Simulation summary

Ni3Pt3Fe2 (P-4m2) | GGA-PBE | magnetic moment per atom: 1.18 μ_B/atom
NbInS2Se2 (Pm) | PBE+D3(BJ) | unit cell dimension a: 5.797 Å | lattice parameter b: 3.570 Å | c: 6.654 Å | crystallographic density Dx: 5.186 g/cm3 | average nearest-neighbor distance: 2.521 Å | lattice parameter β (conventional cell): 91.70 deg
HfSi3C4 (P3m1), at 1.5 GPa | mBJ | hole effective mass (harmonic mean over directions): 0.504 m_e
TiWSSe3 (P3m1) | r²SCAN | electronic density of states near the Fermi level (within about 0.2 eV): 0.327 states/eV per atom
AuScSn2O6 (Pmm2), at 10 GPa | PET-MAD-S 1.6 (machine-learned potential) | atomic volume: 12.3 Å³ per atom
wurtzite GaN (P63mc), -1.5% biaxial strain in the (11-20) plane | GFN1-xTB (tight binding) | atomic volume: 12.7 Å³ per atom; vs expt.: unstrained GaN (P63mc): volume = 11.52 Å³/atom (diffraction)
CoPd (P-3m1) | PW91 (remark: not the ground state) | electronic density of states near the Fermi level (within about 0.4 eV): 1.098 states/eV per atom | highest spin moment of any atom: 1.838 μB; vs expt.: CoPd (phase not stated): ordered moment = 2 μB (for Co, neutron diffraction)
Sn2GeSi (P-4m2) | vdW-DF2 | lowest Γ-point phonon frequency excluding acoustic modes (imaginary reported as negative): 54.40 cm^-1
BeZrSi (P63/mmc), +1.5% biaxial strain in the (10-10) plane | r²SCAN | c: 7.358 Å | crystallographic density Dx: 4.776 g/cm3 | average nearest-neighbor distance: 2.372 Å | shortest Zr–X distance (X in the first shell): 2.809 Å | longest Zr bond length in the first coordination shell: 2.852 Å | strain component in the direction normal to (10-10): -0.662 %; vs expt.: unstrained BeZrSi (filled NiAs type, P63/mmc): a = 3.71, c = 7.19 Å (X-ray diffraction), density = 4.95 g/cm³ (X-ray diffraction)
K2CdSe2O6 (R-3m) | GGA-PBE | total (electronic + ionic) dielectric constant: 11.0
InGaAs2 (Aem2), -1.5% uniaxial strain along [001], other dimensions held | r²SCAN | strain energy: 1.843 meV/atom | uniaxial tensile stress (negative in compression): -1.472 GPa
SrPbGe2O6 (P4/mmm), +1.5% uniaxial strain along [001] | SevenNet-0 (machine-learned potential) | atomic volume: 11.7 Å³ per atom
TiSSe (P-3m1) | DFT-LDA (remark: doubtful: it includes the strain energy of another functional's geometry) | E_form: -1.31 eV per atom
BN (boron nitride) (Fmm2), -1.2% biaxial strain in the (010) plane | DFT-LDA (remark: without LO-TO splitting) | highest optical phonon frequency at Γ: 1488 cm^-1; vs expt.: unstrained BN (hexagonal, AA' stacking, P63/mmc): highest zone-centre phonon = 1366 cm⁻¹ (Raman spectroscopy)
AlNiLa2O6 (P4/mmm), at 5 GPa | SevenNet-0 (machine-learned potential) | atomic volume: 11.0 Å³ per atom
cubic K2ReBr6 (Fm-3m), -1% biaxial strain in the (111) plane | HSE06@PBE (remark: not the ground state) | highest spin moment of any atom: 2.207 μB